Calculated properties

In2O3 (C2/m, #12), +3% biaxial strain in the (001) plane, other dimensions held; HSE06; computed band gap: 1.86 eV [experiment: unstrained In2O3 (bixbyite): band gap = 2.9 eV (direct, dipole-forbidden)]
ZnS (P42/mnm); PET-OMAD-S+D3(BJ) (machine-learned potential); E_f: -0.81 eV per atom [experiment: ZnS (zinc blende, F-43m): formation enthalpy = -203 kJ/mol (298 K)]
Ta3Nb4C2N5 (R3m); MACE-MPA-0 (machine-learned potential); mean atomic volume: 11.1 Å^3/atom
Ni2Cu2Zn (R-3m); PET-OMat-S (machine-learned potential); single-crystal elastic constant C44: 47.20 GPa; ν (Hill average): 0.329; aggregate compressional wave velocity V_P: 5.105 km/s; isotropic aggregate V_S: 2.579 km/s; Debye temperature from elastic wave velocities: 378.7 K
TaCr2C (Cmmm, #65); PET-OMat-S (machine-learned potential) (remark: without LO-TO splitting); highest Γ-point phonon frequency: 704 cm⁻¹
Hf5Zn2Al (I4/mmm, #139); PBEsol; E_f: -0.22 eV per atom
SiS2 (C2221, #20); PET-OMat-S (machine-learned potential); mean atomic volume: 24.8 Å^3/atom [experiment: SiS2 (I-42d): volume = 21.34 Å³/atom (diffraction)]
ordered Hg0.4Zn0.6Se0.6Te0.4 (R3m, #160); M06; computed E_g (direct): 0.627 eV
Cu2GeSe3 (Cc, #9), +2.4% shear strain between [100] and [010]; r2SCAN; ΔE vs. the undeformed cell: 1.337 meV atom⁻¹; τ: 0.820 GPa
CuGeO3 (P21/c), +3% biaxial strain in the (001) plane, other dimensions held; PBEsol; electronic DOS in a window of about ±0.4 eV centered on the Fermi energy: 0.469 states/eV per atom; ΔE vs. the undeformed cell: 15.45 meV atom⁻¹; direction-averaged in-plane stress σ_ip (positive for tension): 8.071 GPa
TiW2Se4Te2 (P3m1); rVV10; E_f: -0.41 eV per atom
Ga5P2AsSb2 (I-4m2), -1% biaxial strain in the (001) plane; PET-MAD-S 1.6 (machine-learned potential); ΔE vs. the undeformed cell: 1.577 meV atom⁻¹; direction-averaged in-plane stress σ_ip (positive for tension): -1.062 GPa
Nb2IrAl5 (C2/m); r2SCAN+D3(BJ)-ATM; computed band gap: 0.00 eV
Pb2GeBeTe4 (Cmmm, #65); PET-OMat-S (machine-learned potential); min. optical phonon freq. at Γ (imag. as negative): -247.7 cm⁻¹
Fe3Pd2Ni (Imma, #74); PBEsol (remark: without LO-TO splitting); highest Γ-point phonon frequency: 270 cm⁻¹
NbMoSe4 (P-3m1, #164); r2SCAN-L (remark: doubtful: it includes the strain energy of another functional's geometry); E_f: -0.82 eV per atom
Pb2Sn2SeS3 (I4/mmm), on the lattice of Ca2Sn2SeS3; PBEsol; computed band gap: 0.00 eV
Cd3Zn4SSe6 (Cm, #8), -0.75% uniaxial strain along [010]; r2SCAN; computed E_g (direct): 1.350 eV
WCo5PtAl (Amm2, #38); SOGGA; magnetic moment per atom: 0.41 Bohr magnetons per atom
Li2CoCrO4 (C2/m); HSE06; magnetic moment per atom: 0.00 Bohr magnetons per atom
ordered Mg0.2Hg0.8S0.6Se0.4 (R3m, #160); PBEsol; Voigt–Reuss–Hill shear modulus: 15.28 GPa; Young's modulus (Voigt–Reuss–Hill average): 41.97 GPa; single-crystal elastic constant C11: 81.31 GPa; single-crystal elastic constant C12: 45.06 GPa; single-crystal elastic constant C13: 39.61 GPa; single-crystal elastic constant C33: 85.75 GPa
CsYHgSe3 (Cmcm, #63), +1.5% uniaxial strain along [010]; PET-OMAD-S+D3(BJ) (machine-learned potential); mean atomic volume: 28.5 Å^3/atom [experiment: unstrained CsYHgSe3 (Cmcm): volume = 30.65 Å³/atom (153 K, diffraction)]
PbSrAsBr (R3m, #160), on the lattice of PbSrPBr; PBEsol; computed E_g (direct): 1.435 eV
Ru3Ga2B2 (Cmmm, #65), +3.6% uniaxial strain along [001], other dimensions held; PET-OMAD-S (machine-learned potential); ΔE vs. the undeformed cell: 15.20 meV atom⁻¹; σ_uniaxial (tensile > 0): 10.71 GPa